Computed values

When K3Mn2FeF9 (potassium manganese iron fluoride) (P6_3/mmc) is calculated with DFT (r2SCAN), the largest spin moment on one atom is 4.580 μB.

We ran DFT (LDA) on Al4TeSeS2 (P3m1) and found that its hole mass (harmonic mean over directions) is 0.296 m_e.

We ran PET-OMat-S (machine-learned potential) on B2 TaMo (+5.4% shear, axes [001] and [110]) and found that its lowest optical phonon at the zone centre (negative if imaginary) is 215.9 cm⁻¹.

We ran hybrid DFT (HSE06) on BaPbTi2O6 (barium lead titanium oxide) (Pmm2) ([001] axis strained uniaxially by +2%) and found that its theoretical smallest direct gap is 3.597 eV.

When MoReS2Se2 (P-6m2) (+1.6% biaxial strain parallel to (0001)) is calculated with PBE+D3(BJ), the density of states within about 0.2 eV of the Fermi level is 0.473 states/eV per atom, the energy relative to the unstrained cell is 4.781 meV/atom and the mean in-plane stress, positive in tension is 2.539 GPa.

When Ni6GaAl (P4/mmm) (at 4.5 GPa) is calculated with AM05, the spin polarisation near the Fermi level is -26.27 % and the largest spin moment on one atom is 0.201 μB.

We ran PET-OMAD-S (machine-learned potential) on ZnGeN2 (R3m) (-1.6% biaxial strain parallel to (0001)) and found that its volume is 11.2 Å³ per atom. In the lab, unstrained ZnGeN2 (Pna21) shows a volume of 11.40 Å³/atom (diffraction).

We ran DFT-PBE on Ge2SiN4 (Cc) (+3.6% shear, axes [100] and [010]) and found that its mean distance to the nearest neighbour is 1.792 Å, its shortest distance from Si to its first shell of neighbours is 1.749 Å and its longest distance from Si to its first shell of neighbours is 1.798 Å.

When CdMgSSe (P3m1) is calculated with PET-OMat-S (machine-learned potential), the elastic constant C44 is 15.13 GPa, the Poisson's ratio (Hill average) is 0.344, the longitudinal speed of sound in a polycrystal is 4.240 km/s, the transverse speed of sound in a polycrystal is 2.068 km/s and the elastic Debye temperature is 232.3 K.

We ran revPBE+D3 on NaInO2 (sodium indium oxide) (R-3m) (+2.4% biaxial strain parallel to (0001)) and found that its volume is 13.5 Å³ per atom.

We ran PBE+D3(BJ) on SbSI (Pnma) (-1% biaxial strain parallel to (001)) and found that its lattice constant a is 8.349 Å, its lattice constant b is 4.016 Å, its lattice constant c is 10.19 Å, its density is 5.455 g/cm³, its mean distance to the nearest neighbour is 2.714 Å and its shortest distance from Sb to its first shell of neighbours is 2.512 Å. Measurements on SbSI (Pnma) find a = 8.533, b = 4.104, c = 10.142 Å (powder, 300 K, synchrotron XRD, on the paper's own axes). Measurements on unstrained SbSI (Pnma) find a density of 5.33 g/cm³ (308 K, X-ray).

We ran DFT (LDA) on h-BN ([11-20] axis strained uniaxially by +1%) and found that its volume is 8.6 Å³ per atom. Experiment gives unstrained BN (P63/mmc) a volume of 9.04 Å³/atom (diffraction).

We ran DFT-PBEsol on CuAlZr2O6 (copper aluminum zirconium oxide) (Pmm2) (at a pressure of 5 GPa) and found that its volume is 11.9 Å³ per atom.

We ran PBEsol+D3 on cubic perovskite PbGeO3 ([001] axis strained uniaxially by +2%) and found that its theoretical band gap is 0.00 eV. Experiment gives PbGeO3 (phase not stated) an optical gap of 3.94 eV (powder, nanostructure, flower-like microstructures of nanorods 100-300 nm wide, optical absorption edge).

We ran DFT-PBE on Ag2I3 (silver iodide) (R-3c) (at a pressure of 4 GPa) and found that its volume is 29.5 Å³ per atom.

We ran DFT-PBEsol on LaBiRu2O6 (lanthanum bismuth ruthenium oxide) (R32) and found that its density is 8.944 g/cm³, its mean distance to the nearest neighbour is 2.090 Å, its lattice constant a is 5.730 Å, its lattice constant c is 12.65 Å and its mean distance from the Ru site to its 6 nearest neighbours is 2.031 Å.